PET-OMat-S (machine-learned potential) run on Ta₅NbC₄ [#83] finished: Voigt–Reuss–Hill shear modulus = 109.7 GPa, Young's modulus (Voigt–Reuss–Hill average) = 289.3 GPa, ω_max(Γ) of the simulation cell = 538.1 cm^-1, enthalpy of mixing ΔH_mix from the P4/mbm end members Nb₃C₂ and Ta₃C₂ = 1.378 meV atom⁻¹, Poisson's ratio (Voigt–Reuss–Hill average) = 0.319, v_L (polycrystal) = 5.394 km/s
PET-MAD-S 1.6+D3(BJ) (machine-learned potential) run on KHg₂InSe₄ [#23] finished: Voigt–Reuss–Hill shear modulus = 9.00 GPa, Young's modulus (Voigt–Reuss–Hill average) = 23.73 GPa, Poisson's ratio (Voigt–Reuss–Hill average) = 0.319, v_L (polycrystal) = 2.378 km/s, polycrystalline shear wave velocity = 1.227 km/s, elastic Debye temperature θ_D = 131.3 K
MACE-MPA-0 (machine-learned potential) run on GaNbO₄ [#63] finished: Voigt–Reuss–Hill shear modulus = 37.78 GPa, Young's modulus (Voigt–Reuss–Hill average) = 97.08 GPa, Poisson's ratio (Voigt–Reuss–Hill average) = 0.285, v_L (polycrystal) = 5.172 km/s, polycrystalline shear wave velocity = 2.837 km/s, elastic Debye temperature θ_D = 396.8 K
PET-MAD-S 1.6 (machine-learned potential) run on CdZrAg [P63/mmc] finished: Voigt–Reuss–Hill shear modulus = 39.32 GPa, Young's modulus (Voigt–Reuss–Hill average) = 103.3 GPa, elastic tensor component C11 = 169.0 GPa, elastic tensor component C12 = 70.20 GPa, elastic tensor component C13 = 53.37 GPa, elastic tensor component C33 = 144.1 GPa
SevenNet-0 (machine-learned potential) run on TaNbW₂C₂ [#6] finished: Voigt–Reuss–Hill shear modulus = 81.62 GPa, Young's modulus (Voigt–Reuss–Hill average) = 222.6 GPa, Poisson's ratio (Voigt–Reuss–Hill average) = 0.363, v_L (polycrystal) = 5.260 km/s, polycrystalline shear wave velocity = 2.437 km/s, elastic Debye temperature θ_D = 344.0 K
PET-OMat-S (machine-learned potential) run on MgZn2WO6 [R3] finished: Voigt–Reuss–Hill shear modulus = 69.42 GPa, Young's modulus (Voigt–Reuss–Hill average) = 179.3 GPa, elastic tensor component C11 = 258.0 GPa, elastic tensor component C12 = 110.5 GPa, elastic tensor component C13 = 83.28 GPa, elastic tensor component C33 = 225.6 GPa
PET-OMAD-S (machine-learned potential) run on Cd₅MgS₄Se₂ [#164] finished: Voigt–Reuss–Hill shear modulus = 34.95 GPa, Young's modulus (Voigt–Reuss–Hill average) = 90.51 GPa, elastic tensor component C11 = 117.7 GPa, elastic tensor component C12 = 48.74 GPa, elastic tensor component C13 = 53.26 GPa, elastic tensor component C33 = 116.7 GPa
PET-OMat-S (machine-learned potential) run on Sr₃P₂ [#12] finished: Voigt–Reuss–Hill shear modulus = 17.35 GPa, Young's modulus (Voigt–Reuss–Hill average) = 44.49 GPa, ω_max(Γ) of the simulation cell = 278.2 cm^-1, Poisson's ratio (Voigt–Reuss–Hill average) = 0.282, v_L (polycrystal) = 4.176 km/s, polycrystalline shear wave velocity = 2.301 km/s
GFN1-xTB (tight binding) run on Al₄NP₂As [#6] finished: Voigt–Reuss–Hill shear modulus = 34.13 GPa, Young's modulus (Voigt–Reuss–Hill average) = 88.30 GPa, Poisson's ratio (Voigt–Reuss–Hill average) = 0.294, H_V (empirical estimate) = 5.153 GPa, v_L (polycrystal) = 6.433 km/s, polycrystalline shear wave velocity = 3.477 km/s
MACE-MPA-0 (machine-learned potential) run on Mg₂SiGeAs₄ [#82] finished: Voigt–Reuss–Hill shear modulus = 22.13 GPa, Young's modulus (Voigt–Reuss–Hill average) = 59.21 GPa, ω_max(Γ) of the simulation cell = 359.2 cm^-1, enthalpy of mixing ΔH_mix from the I4̄2d end members MgSiAs₂ and MgGeAs₂ = -4.379 meV atom⁻¹, Poisson's ratio (Voigt–Reuss–Hill average) = 0.338, v_L (polycrystal) = 4.900 km/s
PET-OMAD-S (machine-learned potential) run on HfTaC₂ [#59] finished: Voigt–Reuss–Hill shear modulus = 169.1 GPa, Young's modulus (Voigt–Reuss–Hill average) = 419.2 GPa, Poisson's ratio (Voigt–Reuss–Hill average) = 0.240, v_L (polycrystal) = 5.976 km/s, polycrystalline shear wave velocity = 3.496 km/s, elastic Debye temperature θ_D = 511.2 K; vs experimental value: HfTaC2 (alloy, Fm-3m): Young's modulus = 559.3 GPa
r²SCAN run on ScIn2AlN4 [I-4] finished: Voigt–Reuss–Hill shear modulus = 63.34 GPa, Young's modulus (Voigt–Reuss–Hill average) = 167.5 GPa, elastic tensor component C11 = 203.8 GPa, elastic tensor component C12 = 132.7 GPa, elastic tensor component C13 = 133.4 GPa